1. Ta4FeP (P4/mcc), -1.2% biaxial strain in the (001) plane: DFT (r2SCAN) cell parameter a 6.003 Å, lattice parameter c 5.128 Å, density ρ 14.57 g/cc, mean nearest-neighbor separation 2.544 Å, min. Ta–1NN distance 2.540 Å, longest Ta bond length in the first coordination shell 3.279 Å; vs observed: unstrained Ta4FeP (Nb4CoSi type, P4/mcc): a = 6.101, c = 5.006 Å (X-ray diffraction), density 14.45 g/cm³ (X-ray density, X-ray diffraction)
2. trigonal Rb2NaMnH6 (P-3m1): DFT (PBEsol) cell parameter a 5.943 Å, lattice parameter c 5.618 Å, density ρ 2.463 g/cc, mean nearest-neighbor separation 1.964 Å
3. InAlTe2 (I4/mcm): DFT (r2SCAN) cell parameter a 8.616 Å, lattice parameter c 6.749 Å, density ρ 5.264 g/cc, mean nearest-neighbor separation 2.825 Å, shortest interatomic distance involving In 3.374 Å
4. Al4Te4BrClI2 (P1): HSE06+D3 cell parameter a 7.938 Å, b-axis length 7.970 Å, lattice parameter c 8.259 Å, density ρ 3.685 g/cc, mean nearest-neighbor separation 2.439 Å
5. Co2PtPd (P4/mmm): DFT (PBEsol) cell parameter a 2.645 Å, lattice parameter c 14.64 Å, density ρ 13.60 g/cc, mean nearest-neighbor separation 2.612 Å, min. Co–1NN distance 2.608 Å, longest Co bond length in the first coordination shell 2.645 Å
6. tetragonal Hf4ZrRh (P4/mmm), uniaxial strain ∥ [001]: -0.5%: DFT (r2SCAN) cell parameter a 3.228 Å, lattice parameter c 11.87 Å, density ρ 12.19 g/cc, mean nearest-neighbor separation 2.960 Å, min. Rh–1NN distance 2.806 Å, longest Rh bond length in the first coordination shell 2.806 Å
7. wurtzite-stannite Cu2CdSiS4, +0.75% (010) biaxial strain: hybrid DFT (HSE06) cell parameter a 7.698 Å, b-axis length 6.458 Å, lattice parameter c 6.314 Å, density ρ 4.188 g/cc, mean nearest-neighbor separation 2.238 Å, min. S–1NN distance 2.137 Å; vs observed: Cu2CdSiS4 (Pmn21): a = 7.6, b = 6.48, c = 6.25 Å (diffraction, on the paper's own axes); unstrained Cu2CdSiS4 (low-temperature, orthorhombic, Pmn21): density 4.2621 g/cm³ (X-ray density)
8. trigonal K3BiAs6Se12 (P-3): DFT (r2SCAN) cell parameter a 9.842 Å, lattice parameter c 7.874 Å, density ρ 4.332 g/cc, mean nearest-neighbor separation 2.559 Å, min. K–1NN distance 3.306 Å, longest K bond length in the first coordination shell 4.154 Å; vs observed: a = 9.748, c = 7.652 Å (single crystal)
9. rhombohedral Si3Mo2C2N3 (R3m), at 16 gigapascals: DFT (r2SCAN) cell parameter a 2.755 Å, lattice parameter c 38.38 Å, density ρ 6.757 g/cc, mean nearest-neighbor separation 1.959 Å, average of the 6 shortest interatomic distances from the Si site 1.921 Å
10. Ca2Au2Cu3 (C2/m), +1.2% uniaxial strain along [001]: DFT (r2SCAN) cell parameter a 10.04 Å, b-axis length 4.375 Å, lattice parameter c 6.493 Å, density ρ 8.330 g/cc, mean nearest-neighbor separation 2.679 Å, min. Cu–1NN distance 2.512 Å
11. TaPCl (Cm), +1% biaxial strain in the (001) plane: r2SCAN+D3(BJ) cell parameter a 16.51 Å, b-axis length 3.356 Å, lattice parameter c 6.536 Å, density ρ 7.170 g/cc, mean nearest-neighbor separation 2.423 Å, min. Ta–1NN distance 2.419 Å
12. cubic Ti6NiAl (Pm-3): DFT (r2SCAN) cell parameter a 5.008 Å, density ρ 4.929 g/cc, mean nearest-neighbor separation 2.512 Å, min. Al–1NN distance 2.820 Å, longest Al bond length in the first coordination shell 2.820 Å